DFT results

At the DFT (LDA) level, HfTi2C2N [P-3m1] shows a density of states within about 0.2 eV of the Fermi level of 0.240 states/eV per atom.

According to PBE0, calcite-type ScBO$_3$ has a theoretical band gap of 7.13 eV.

According to MACE-MPA-0 (machine-learned potential), trigonal CaGaSiH [P3m1] (+1.5% biaxial strain in the (0001) plane) has an energy relative to the unstrained cell of 3.487 meV/atom and a mean in-plane stress, positive in tension of 2.145 GPa.

Measurements on ZnO (P63mc) find a volume of 11.90 Å³/atom (293 K, diffraction). At the PET-OMAD-S (machine-learned potential) level, rock-salt ZnO [Fm$\bar{3}$m] shows a volume of 9.7 Å³ per atom.

At the CHGNet 0.3.0 (machine-learned potential) level, tetragonal GaAl$_2$N$_3$ [I4/mmm] (-0.75% biaxial strain in the (100) plane) shows an energy relative to the unstrained cell of 1.552 meV/atom and a mean in-plane stress, positive in tension of -3.678 GPa.

In the lab, InN (F-43m) shows a highest zone-centre phonon of 457 cm⁻¹ (film, Raman scattering). At the DFT-PBEsol level, wurtzite InN [P63mc] (at 1.5 GPa) (remark: without LO-TO splitting) shows a top optical phonon of 569 cm⁻¹.

At the DFT-PBEsol level, tetragonal Cd$_3$MgS$_4$ [P$\bar{4}$m2] shows a volume of 24.2 Å³ per atom.

In the lab, unstrained PbSe (Fm-3m) shows a thermal conductivity of 0.017 W/(cm K), or 1.7 W/(m K) (298 K, lattice part). At the DFT-PBEsol level, rock-salt PbSe (+0.75% biaxial strain in the (001) plane) (remark: doubtful) shows a lattice thermal conductivity along the c axis at 300 K of 1.663 W/(m K).

According to DFT-PBEsol, cubic Cs$_2$NiF$_6$ [Fm$\bar{3}$m] has a volume of 19.2 Å³ per atom.

According to DFT (LDA), marcasite-type OsP2 [Pnnm] has a mean electron mass of 0.74 electron masses.

According to SevenNet-0 (machine-learned potential), trigonal NbMoCN [P3m1] has a bulk modulus of 336 GPa.

Experiment gives KH (Fm-3m) a bulk modulus of 15.6 GPa (powder, high-pressure X-ray diffraction). At the DFT-PBEsol level, KH [Fm-3m] shows a bulk modulus of 15 GPa.